| Compound | Space group | Method | K_0 [GPa] | experimental value |
|---|---|---|---|---|
| CO2 | No. 136 | DFT (LDA) | 26 | CO2 (Pa-3): bulk modulus 8 GPa (from measured speeds of sound) |